Calculated properties

| crystal | space group | system | lab value | theory | remark | result |
|---|---|---|---|---|---|---|
| Sc<sub>2</sub>AlN<sub>3</sub> | P-3m1, #164 | - | - | HSE06 | - | calculated band gap 1.47 eV |
| BaHF (barium fluorohydride) | F-43m, #216 | - | - | LDA | - | polycrystalline shear modulus in the Voigt-Reuss-Hill approximation 24.78 GPa; Young's modulus (Voigt–Reuss–Hill average) 64.06 GPa; elastic modulus C<sub>11</sub> 79.41 GPa; elastic modulus C<sub>12</sub> 37.49 GPa; elastic modulus C<sub>44</sub> 27.71 GPa |
| Ag2TaNbO6 | R3 | +2% biaxial strain in the (11-20) plane | - | PET-OMAD-S+D3(BJ) (machine-learned potential) | - | total energy per atom referenced to zero strain 6.369 meV atom⁻¹; average in-plane stress (tensile positive) 4.372 GPa |
| NaIO<sub>2</sub>F<sub>2</sub> | Cmcm, #63 | ε<sub>biax</sub> = -1.2% in the (010) plane | - | PBEsol | - | total (electronic + ionic) dielectric constant 8.4 |
| Sr<sub>2</sub>NF (strontium nitride fluoride) | R-3m, #166 | - | - | PBE | without LO-TO splitting | top zone-centre optical mode 414 cm^-1 |
| tetragonal γ-lithium aluminium oxide | - | ε<sub>biax</sub> = -1.6% in the (001) plane | - | PBEsol | - | reciprocal of the direction-averaged inverse hole effective mass 2.436 m_e; total energy per atom referenced to zero strain 2.661 meV atom⁻¹; average in-plane stress (tensile positive) -2.278 GPa |
| WMoS2Se2 | - | sheet, +1.6% uniaxial strain along a shortest lattice vector | - | PET-MAD-S 1.6+D3(BJ) (machine-learned potential) | - | total energy per atom referenced to zero strain 2.984 meV atom⁻¹; 2D uniaxial stress σ (positive in tension) 1.915 N/m |
| WC | Fm-3m | - | WC (P-6m2): volume = 10.38 Å³/atom (300 K, diffraction) | PET-OMAD-S (machine-learned potential) | - | V/N 10.3 Å^3/atom |
| BaPbTi<sub>2</sub>O<sub>6</sub> | Pmm2, #25 | keeping the BaPbZr<sub>2</sub>O<sub>6</sub> lattice | - | PBEsol | - | nearest-neighbor distance averaged over all atoms 2.070 Å; average distance from the Ti site to its 6 nearest neighbors 2.103 Å |
| Si<sub>3</sub>C | P-4m2, #115 | ε<sub>biax</sub> = +2.4% in the (001) plane | - | GFN1-xTB (tight binding) | - | softest optical mode frequency at q = 0 (negative if unstable) 180.9 cm^-1 |
| YInP<sub>2</sub> | P4/mmm, #123 | - | - | SevenNet-l3i5 (machine-learned potential) | without LO-TO splitting | top zone-centre optical mode 271 cm^-1 |
| NaTaS3 | R3c | - | - | PBE | doubtful | total (electronic + ionic) dielectric constant 44.8 |
| ScZr2C3 | I4/mmm | +4.5% biaxial strain in the (110) plane, other dimensions held | - | LDA | - | nearest-neighbor distance averaged over all atoms 2.308 Å; shortest bond length from Zr to its first coordination sphere 2.308 Å; longest center-to-vertex distance in the Zr coordination polyhedron 2.412 Å |
| 4H-carborundum | - | - | SiC (R3m): volume = 10.33 Å³/atom (diffraction) | GFN1-xTB (tight binding) | - | V/N 11.3 Å^3/atom |
| GeSi<sub>3</sub>C<sub>3</sub>Sn | P3m1, #156 | pressure: 3 GPa | - | r2SCAN | - | V/N 13.8 Å^3/atom |
| Mn<sub>3</sub>S<sub>4</sub> | Fd-3m, #227 | - | - | LDA | not the ground state; doubtful | formation energy per atom -0.71 eV atom⁻¹ |